Computed values

r²SCAN predicts that Co<sub>7</sub>Ge<sub>4</sub> (Cmcm) has a largest site-resolved magnetic moment of 1.86 μ_B, a net magnetization of 0.73 T, a magnitude of the spin polarisation P at the Fermi energy of 40 % and an energy gain of the FM state over the most stable alternative spin configuration of 8 meV per magnetic atom.
r2SCAN0 predicts that alpha-MgSO<sub>4</sub> has a volume per atom of 10.8 Å³/atom. As measured, it has a volume of 10.96 Å³/atom (4 K, diffraction).
r2SCAN+rVV10 gives SnK<sub>2</sub>CsBS<sub>5</sub> (P-1) a calculated density of 2.94 g/cm³, a decomposition energy ΔE<sub>d</sub> (compound minus competing phases) of 29 meV atom⁻¹ and a crystal binding energy relative to isolated atoms of 3.83 eV atom⁻¹.
r²SCAN predicts that KHf2(AsO4)3 (R-3c) has a formation energy of -2.31 eV atom⁻¹.
HSE06 gives Cu<sub>2</sub>SrGeSe<sub>4</sub> (Ama2) a calculated E<sub>g</sub> of 1.71 eV.
PBE0 gives Ca15Eu(O2)16 (I4/mmm) (remark: the magnetic order is undecided) a magnetic moment of 0.15 μB per atom.
r²SCAN gives a (011) slab of CrVO4-type VInO<sub>4</sub> a r2SCAN E<sub>ads</sub>(H<sub>2</sub>, molecular) of -0.18 eV.
r²SCAN gives a (010) slab of V<sub>11</sub>IrMg<sub>6</sub>O<sub>36</sub> (Cm) a surface energy σ of 0.98 J/m^2.
r²SCAN gives GdNaGe<sub>38</sub>Te<sub>8</sub>Se<sub>32</sub> (P1) a calculated density of 5.26 g/cm³, a decomposition energy ΔE<sub>d</sub> (compound minus competing phases) of 82 meV atom⁻¹ and a crystal binding energy relative to isolated atoms of 3.35 eV atom⁻¹.
r2SCAN+rVV10 predicts that GaZnLiS<sub>3</sub> (Cm) has a bulk modulus of 60 GPa.
r2SCAN+rVV10 predicts that NbInZn<sub>2</sub>N<sub>4</sub> (Pmn2<sub>1</sub>) has a calculated density of 6.24 g/cm³, a decomposition energy ΔE<sub>d</sub> (compound minus competing phases) of -5 meV atom⁻¹ and a crystal binding energy relative to isolated atoms of 4.53 eV atom⁻¹.
r2SCAN+rVV10 predicts that ZnTi<sub>2</sub>Zr<sub>3</sub>Sb<sub>3</sub> (P6<sub>3</sub>/mcm) has a bulk modulus of 126 GPa.
r²SCAN gives clinopyroxene ZnSiO<sub>3</sub> (C2/c) a formation energy of -2.46 eV atom⁻¹. As measured, it has a formation enthalpy of -2.616 eV/atom (monoclinic, 298 K).
r2SCAN+rVV10 gives a (211) slab of TaRaO<sub>3</sub> (Pm-3m) a surface energy σ of 1.64 J/m^2.
GGA-PBEsol predicts that In<sub>2</sub>Ti<sub>3</sub>Hf<sub>3</sub>B (P-62m) has a modulus of rigidity (G) of 65 GPa and an elastic modulus of 165 GPa.
r²SCAN predicts that BeCO3 (P4122) has a modulus of rigidity (G) of 30 GPa and an elastic modulus of 79 GPa.